compound & space group & case & method & result & measured \\
\hline
Sr$_{2}$Al$_{6}$O$_{11}$ & Pnnm & - & hybrid DFT (HSE06) & calculated min. direct gap 5.93 eV & - \\
CdZnSb2 & P21/m & - & DFT (r2SCAN) & theoretical density 5.93 g/cc; formation energy with respect to competing phases 46 meV atom⁻¹; cohesive energy E$_{c}$ 1.95 eV per atom; DOS at E$_{F}$ 0.01 per eV per atom & - \\
CuTe & P-3m1 & no spin & r2SCAN+rVV10 & V/N 24.0 A^3/atom & CuTe (Pmmn): volume 21.37 Å³/atom (diffraction) \\
La$_{2}$MgSnTe$_{6}$ & Pm & - & r2SCAN+rVV10 & net spin moment 0.00 μ_B/atom & - \\